compound  space group  case  theory  remark  result  experiment
F7Na2Ni2Rb  I4/mmm, tetragonal  -  PBE+U  -  unit-cell edge length a 4.052 angstrom; c 19.99 angstrom  -
PbRe2O6  R-3m  -  PBE  -  unit-cell edge length a 10.61 angstrom; c 11.31 angstrom; theoretical density 9.153 g/cm³; average nearest-neighbor distance 2.003 angstrom; minimum first-shell coordination distance d_min of Re 1.896 angstrom; longest Re–neighbour distance in the first coordination sphere 2.074 angstrom  a = 10.37, c = 11.118 Å (rhombohedral phase I, 300 K, hexagonal setting, powder XRD)
In2GaAl3As6  Cm  +2% biaxial strain in the (010) plane  PBE  -  unit-cell edge length a 18.47 angstrom; unit-cell parameter b 4.113 angstrom; c 8.491 angstrom; theoretical density 4.389 g/cm³; average nearest-neighbor distance 2.537 angstrom; minimum first-shell coordination distance d_min of Ga 2.524 angstrom  -
TiVO4  P-421m  +1% biaxial strain in the (001) plane  PBEsol  -  unit-cell edge length a 4.607 angstrom; c 5.732 angstrom; theoretical density 4.445 g/cm³; average nearest-neighbor distance 1.898 angstrom; minimum first-shell coordination distance d_min of O 1.874 angstrom; longest O–neighbour distance in the first coordination sphere 1.985 angstrom  -
Cr5Li4O16V3  Cm, monoclinic  -  PBE+U  -  unit-cell edge length a 10.11 angstrom; unit-cell parameter b 5.940 angstrom; c 9.555 angstrom; angle between the a and c axes of the conventional cell 91.00 degrees  -
In2N6Sc3Y  Cm, monoclinic  uniaxially strained by -0.75% along [100]  PBE  -  unit-cell edge length a 14.29 angstrom; unit-cell parameter b 3.309 angstrom; c 6.530 angstrom; theoretical density 5.920 g/cm³; average nearest-neighbor distance 2.255 angstrom; minimum first-shell coordination distance d_min of In 2.283 angstrom  -
AlAsClCu  R3m, rhombohedral  -  PBE+D3(BJ)  -  unit-cell edge length a 3.053 angstrom; c 25.71 angstrom; theoretical density 4.824 g/cm³; average nearest-neighbor distance 2.478 angstrom  -
Sb2Sn3  Pn-3m, cubic  -  PBEsol  -  unit-cell edge length a 7.057 angstrom; theoretical density 5.665 g/cm³; average nearest-neighbor distance 3.056 angstrom; minimum first-shell coordination distance d_min of Sb 3.056 angstrom; longest Sb–neighbour distance in the first coordination sphere 3.056 angstrom  -
MgGePBi  R3m  at 2 GPa  PBE  -  unit-cell edge length a 3.557 angstrom; c 27.54 angstrom; theoretical density 5.561 g/cm³; average nearest-neighbor distance 2.590 angstrom; minimum first-shell coordination distance d_min of Mg 2.516 angstrom; longest Mg–neighbour distance in the first coordination sphere 2.516 angstrom  -
EuFe2Ga9  P6/mmm  -  PBE+U  -  unit-cell edge length a 8.005 angstrom; c 3.840 angstrom  -
In2SbAs  P-4m2  +3% uniaxial strain along [001]  PBE  -  unit-cell edge length a 4.497 angstrom; c 13.17 angstrom; theoretical density 5.315 g/cm³; average nearest-neighbor distance 2.771 angstrom; minimum first-shell coordination distance d_min of Sb 2.851 angstrom; longest Sb–neighbour distance in the first coordination sphere 2.855 angstrom  -
Ba2ClP  R-3m, rhombohedral  +1.5% (10-10) biaxial strain  PBEsol  -  unit-cell edge length a 4.568 angstrom; c 22.67 angstrom; theoretical density 4.096 g/cm³; average nearest-neighbor distance 3.188 angstrom; minimum first-shell coordination distance d_min of Cl 3.356 angstrom; longest Cl–neighbour distance in the first coordination sphere 3.388 angstrom  unstrained Ba2ClP (R-3m): a = 4.631, c = 22.71 Å (diffraction); unstrained Ba2ClP (anti-α-NaFeO2 type, R-3m): density = 4.01 g/cm³
TiNiAl2  Pmc21  +3% biaxial strain in the (100) plane  PBEsol  -  unit-cell edge length a 4.222 angstrom; unit-cell parameter b 5.608 angstrom; c 4.935 angstrom; theoretical density 4.563 g/cm³; average nearest-neighbor distance 2.626 angstrom; minimum first-shell coordination distance d_min of Al 2.608 angstrom  -
AsIn4N2P  I-42m, tetragonal  -  r²SCAN  -  unit-cell edge length a 5.510 angstrom; c 10.96 angstrom; theoretical density 5.923 g/cm³; average nearest-neighbor distance 2.319 angstrom  -
Ge5Si4Sn3  P3m1, trigonal  -  PBEsol  -  unit-cell edge length a 4.083 angstrom; c 20.36 angstrom; theoretical density 4.698 g/cm³; average nearest-neighbor distance 2.468 angstrom  -
Mg14CuMnO16  P4/mmm  -  PBEsol  -  unit-cell edge length a 8.465 angstrom; c 4.196 angstrom; theoretical density 3.947 g/cm³; average nearest-neighbor distance 2.083 angstrom  -
Tb3Fe2GeSi  Pbcm  -  PBE  -  unit-cell edge length a 5.581 angstrom; unit-cell parameter b 7.809 angstrom; c 12.67 angstrom  -
Br6PTl3  Fm-3m, cubic  -  PBE  -  unit-cell edge length a 11.30 angstrom; theoretical density 5.169 g/cm³; average nearest-neighbor distance 2.912 angstrom; minimum first-shell coordination distance d_min of Br 2.577 angstrom; longest Br–neighbour distance in the first coordination sphere 2.577 angstrom  -
Au2Gd3InPt  Pnma, orthorhombic  -  PBE+U  -  unit-cell edge length a 16.51 angstrom; unit-cell parameter b 4.591 angstrom; c 8.832 angstrom  -
Li2PbNAs  P4/mmm  +1% biaxial strain in the (001) plane  PBE  -  unit-cell edge length a 4.208 angstrom; c 4.711 angstrom; theoretical density 6.172 g/cm³; average nearest-neighbor distance 2.328 angstrom; minimum first-shell coordination distance d_min of Pb 2.356 angstrom; longest Pb–neighbour distance in the first coordination sphere 2.356 angstrom  -
Ba2InSe5Y  Cmc21, orthorhombic  -  r²SCAN  -  unit-cell edge length a 4.288 angstrom; unit-cell parameter b 19.00 angstrom; c 13.43 angstrom; theoretical density 5.301 g/cm³; average nearest-neighbor distance 2.812 angstrom; minimum first-shell coordination distance d_min of Se 2.527 angstrom  a = 4.252, b = 18.74, c = 13.271 Å (153 K, diffraction, on the paper's own axes)
ILuO  P4/nmm, tetragonal  +1% (001) biaxial strain  PBE+D3(BJ)  -  unit-cell edge length a 3.894 angstrom; c 9.012 angstrom; theoretical density 7.727 g/cm³; average nearest-neighbor distance 2.589 angstrom; minimum first-shell coordination distance d_min of I 3.329 angstrom; longest I–neighbour distance in the first coordination sphere 4.175 angstrom  unstrained ILuO (P4/nmm): a = 3.858, c = 9.189 Å
PbSeTeZn  R3m, rhombohedral  -  PBEsol  -  unit-cell edge length a 4.130 angstrom; c 20.61 angstrom; theoretical density 7.841 g/cm³; average nearest-neighbor distance 2.838 angstrom  -
Mg4O5Zn  R-3m, rhombohedral  -  PBE  -  unit-cell edge length a 3.021 angstrom; c 36.93 angstrom; theoretical density 4.140 g/cm³; average nearest-neighbor distance 2.128 angstrom; minimum first-shell coordination distance d_min of Zn 2.162 angstrom; longest Zn–neighbour distance in the first coordination sphere 2.162 angstrom  -
HfZrVN3  P3m1  -  PBEsol  doubtful  unit-cell edge length a 3.125 angstrom; c 7.484 angstrom; theoretical density 9.514 g/cm³; average nearest-neighbor distance 2.165 angstrom  -
Fe2GaO4  Imma, orthorhombic  -1.2% (001) biaxial strain  PBE  -  unit-cell edge length a 5.763 angstrom; unit-cell parameter b 5.958 angstrom; c 8.645 angstrom; theoretical density 5.492 g/cm³; average nearest-neighbor distance 1.959 angstrom; minimum first-shell coordination distance d_min of O 1.900 angstrom  -
MnInFeO4  Imma  -  PBE+U  -  unit-cell edge length a 6.195 angstrom; unit-cell parameter b 6.380 angstrom; c 8.927 angstrom  -
Lu2CrAl3  P63/mmc  -  PBE  -  unit-cell edge length a 5.511 angstrom; c 8.734 angstrom  -
CoNiPdRu  Pmmm, orthorhombic  +1.5% (001) biaxial strain  PBE  -  unit-cell edge length a 3.590 angstrom; unit-cell parameter b 3.831 angstrom; c 3.831 angstrom; theoretical density 10.24 g/cm³; average nearest-neighbor distance 2.625 angstrom; minimum first-shell coordination distance d_min of Ni 2.625 angstrom  -
AlLa2O6Sc  P4/mmm, tetragonal  at p = 4 GPa  PBE  -  unit-cell edge length a 5.501 angstrom; c 3.959 angstrom; theoretical density 6.178 g/cm³; average nearest-neighbor distance 2.072 angstrom; ⟨dNN⟩ (Sc site, 6-fold coordination) 2.016 angstrom  -
In2GeSiO7  Cm  +2.4% biaxial strain in the (010) plane  PBE  -  unit-cell edge length a 6.882 angstrom; unit-cell parameter b 8.632 angstrom; c 5.006 angstrom; theoretical density 5.060 g/cm³; average nearest-neighbor distance 1.782 angstrom; minimum first-shell coordination distance d_min of O 1.634 angstrom  -
CMoW  P3m1, trigonal  -  PBEsol  -  unit-cell edge length a 3.032 angstrom; c 4.635 angstrom; theoretical density 13.13 g/cm³; average nearest-neighbor distance 2.105 angstrom  -